Calculated properties

Compound  Space group  Case  Functional  Remark  Result  observed
B4 C1 O4  I4̄, #82  at 5 gigapascals  PET-OMAD-S (machine-learned potential)  -  orientation-averaged phonon thermal conductivity at 300 K 158.7 W/m·K; in-plane (⊥ c) lattice thermal conductivity at 300 K 164.8 W/m·K; lattice contribution to the c-axis thermal conductivity at 300 K 146.3 W/m·K; average lattice thermal conductivity of the isotopically pure crystal at 300 K 170.0 W/m·K  -
Y6AlCr2N3  C2/m  -  LDA  not the ground state  magnetic moment 0.7 Bohr magnetons per atom  -
Ca3 Ge1 O1  Imma, #74  -  PBEsol  -  average volume per atom 20 Å3/atom  Ca3 Ge1 O1 (Pm-3m): volume 21.14 Å³/atom (diffraction)
C2 Ge5 Sn1  R3m, #160  (0001) in-plane biaxial strain of -1.5%  PET-OMAD-S (machine-learned potential)  -  E_strain 4.326 meV atom⁻¹; mean in-plane stress (negative in compression) -2.499 GPa  -